Formula  Symmetry  System  measured  Method  Volume per atom [Å^3/atom]
Hf2GaC  R3m  at 8 GPa  -  GGA-PBEsol  15.2
In$_{2}$Pb$_{7}$  P$\bar{3}$1m  -  -  r²SCAN  30.3
ordered PtS$_{1.6}$Se$_{0.4}$  P$\bar{3}$m1  -  -  r2SCAN+D3(BJ)  19.0
BiCuFe  P4/nmm  -  -  r²SCAN  17.6
TiCr5In2  P-4m2  -  -  OFR2  14.0
As$_{5}$B$_{6}$Sb  Cm  -  -  PET-OMAD-S (machine-learned potential)  14.3
LaNiO3  Imma  -1.5% biaxial strain in the (001) plane  unstrained LaNiO3 (R-3c): volume = 11.30 Å³/atom (diffraction)  GGA-PBEsol  10.8
Hf$_{2}$NPd  Cmcm  -  -  SevenNet-l3i5 (machine-learned potential)  15.1
anti-rutile dititanium nitride  -  (100) biaxial strain, ε = -2.4%  unstrained Ti2N (P42/mnm): volume = 12.37 Å³/atom (diffraction)  rVV10  12.3
HfMo$_{3}$Se$_{2}$Te$_{6}$  P3m1  -  -  BEEF-vdW  26.7
4H-Ge  P63/mmc  -  Ge (Fd-3m): volume = 22.64 Å³/atom (298 K, diffraction)  Tersoff (force field)  22.6
Ir$_{2}$W  C2/m  -  -  r²SCAN  14.7
C$_{4}$HfNb$_{2}$W  R3m  -  -  HSE12s  11.1
C$_{4}$Cl$_{3}$CoGeO$_{4}$  R3  under 0.5 GPa  -  SevenNet-l3i5+D3(BJ) (machine-learned potential)  18.1
Ge$_{3}$Si$_{4}$Sn$_{5}$  P3m1  -  -  MACE-MPA-0 (machine-learned potential)  27.0
ZrWSnS6  Cm  -  -  r2SCAN+D3(BJ)  21.3
Ca2CoWO6  P21/c  spins ferromagnetic  Ca2CoWO6 (P21/c): volume = 11.67 Å³/atom (diffraction)  r²SCAN  11.6
Co$_{2}$FeNiPd  P1  -  -  PET-OMat-S (machine-learned potential)  12.0
HfTaV2Ge2  P4mm  -  -  LDA  15.1
Ba$_{9}$C$_{9}$SeTe$_{2}$  P$\bar{6}$2m  -  -  GGA-PBEsol  27.0
AlAs$_{2}$In$_{2}$N  P$\bar{3}$m1  -  -  WC  17.7
AuPd  R$\bar{3}$m  -  -  TPSS  16.1
Al$_{4}$GePt  P4/mmm  -  -  r2SCAN+SOC  17.8
AgAlSe$_{4}$Ti  I$\bar{4}$  -  -  r²SCAN  26.5
Ge$_{2}$In$_{4}$La$_{3}$  C2/m  (001) biaxial strain, ε = -1.5%  -  HSE06  26.9
BaMg2Si2O7  C2/c  +3% biaxial strain in the (001) plane  unstrained BaMg2Si2O7 (C2/c): volume = 13.19 Å³/atom (diffraction)  GGA-PBEsol  13.6
Co4Ga3Al  R-3m  at 4.5 GPa  -  HSEsol  10.8
As$_{4}$Ga$_{4}$InP  R3m  -  -  HSE06  23.4
HfO$_{4}$Sn  P$\bar{4}$m2  -  -  GGA-PBEsol  11.2
tapiolite iron(II) tantalate  -  -  volume = 11.58 Å³/atom (diffraction)  MACE-MPA-0 (machine-learned potential)  12.1
IrNi$_{5}$  C2/m  -1.6% [001] uniaxial strain  -  PET-OMat-S (machine-learned potential)  11.4
Ag$_{2}$K$_{2}$S$_{4}$Ti  C2  -  -  GGA-PBEsol  24.6